Computed values

rhombohedral Tl₂PbZnF₆ (R-3) by DFT (r2SCAN) → me* in the ab plane 1.5 m_e, electron effective mass along c 0.51 m_e
SrCaGa2 (Amm2) by DFT (r2SCAN) (remark: metallic, and in good metals electrons carry most of the heat) → Pugh's ratio B/G 1.65, speed of sound (longitudinal) 4.07 km/s, shear sound velocity 2.36 km/s, Debye velocity 2.62 km/s, TD 254 K, theoretical minimum κL 0.52 W/mK
cubic LiAlCr₄Te₈ (F-43m) by r2SCAN+rVV10 → electron band mass 0.50 m_e
monoclinic Ra₃In₂Bi₄ (C2/m) by r2SCAN+rVV10 → ratio of absorption cross-section to particle volume for a small sphere suspended in water at wavelengths of 400 to 700 nm 12 μm²/μm³, ratio of absorption cross-section to particle volume for a small sphere suspended in water at wavelengths of 700 to 1350 nm 4.0 μm²/μm³
ZnSeO3 (P21/c) by DFT (r2SCAN) → average volume per atom 14.2 Å³ per atom [measured: ZnSeO3 (Pbca): volume 13.40 Å³/atom (diffraction)]
triclinic UTeCl₉ (P-1) by r2SCAN+rVV10 → magnetic moment per atom 0.00 μ_B/atom
monoclinic TlSbBr₄ (C2/c), 121Sb Mössbauer spectrum by r2SCAN+rVV10 → chemical isomer shift of antimony with respect to InSb -6.61 mm/s, quadrupole coupling eQV_zz at the Sb site 6.87 mm/s, principal component of the electric field gradient at the antimony site -15.7 ×10²¹ V/m², asymmetry parameter of the electric field gradient at Sb 0.24
tetragonal Y₂Ni₃GaGe₄ (P-4m2) by DFT (r2SCAN) → mean interband ε″ (800–2500 nm) 24
hexagonal MnFeGe by DFT (r2SCAN) → imaginary part of the dielectric constant due to interband transitions at 3 eV 12, imaginary part of the dielectric constant due to interband transitions at 5 eV 9.6
FeRh5Zn4 (P4/mmm) by DFT (r2SCAN) → imaginary part of the dielectric constant due to interband transitions at 3 eV 14, imaginary part of the dielectric constant due to interband transitions at 5 eV 5.0
Sc3NiCu2Zn3 (P-62m) by DFT (r2SCAN) → spectral width of the hyperbolic regime 0.00 eV, mean interband ε″ (800–2500 nm) 35
monoclinic Ge₂ON₂ (Cc) by DFT (r2SCAN) → energy separation between the two highest valence bands 0.07 eV